We ran PET-OMAD-S (machine-learned potential) on AlB2-type NbB2 (space group P6/mmm) (at 6 GPa) and found that its volume is 8.9 Å³/atom. When trigonal palladium gold gallium antimonide PdAuGaSb (space group P3m1) is calculated with DFT (PBE), the volume is 20.5 Å³/atom. When trigonal intermetallic IrCuAl3 (space group P3m1) is calculated with DFT (PBE), the volume is 15.7 Å³/atom. We ran DFT (PBEsol) on B2NP (space group I-42d) and found that its volume is 8.5 Å³/atom. When cubic potassium calcium magnesium fluoride K2CaMgF6 (space group Fm-3m) is calculated with PET-MAD-S 1.6 (machine-learned potential), the volume is 14.7 Å³/atom. We ran PBEsol+D3(BJ) on tetragonal Al3P2As (space group I-4m2) and found that its volume is 20.8 Å³/atom. When rock-salt MgO (-1% biaxial strain in the (111) plane) is calculated with PBE+D3(BJ), the volume is 9.2 Å³/atom. As measured, unstrained MgO (Fm-3m) has a volume of 9.35 Å³/atom (300 K, diffraction). We ran SevenNet-0 (machine-learned potential) on VZrC2 (space group R-3m) and found that its volume is 11.0 Å³/atom. When trigonal SiC (space group P3m1) (-2% uniaxial strain along [1-100]) is calculated with Tersoff (force field), the volume is 10.4 Å³/atom. In the lab, unstrained SiC (24-layer polytype, R3m) shows a volume of 10.37 Å³/atom (diffraction). We ran PET-OMat-S (machine-learned potential) on anduoite (RuAs2) (-1.5% biaxial strain in the (100) plane) and found that its volume is 16.9 Å³/atom. As measured, unstrained RuAs2 (Pnnm) has a volume of 16.61 Å³/atom (diffraction). When rhombohedral AlBP2 (space group R3m) is calculated with optB88-vdW, the volume is 16.6 Å³/atom. When tetragonal ordered BeTe0.5Se0.5 (space group P-4m2) is calculated with rSCAN, the volume is 19.8 Å³/atom.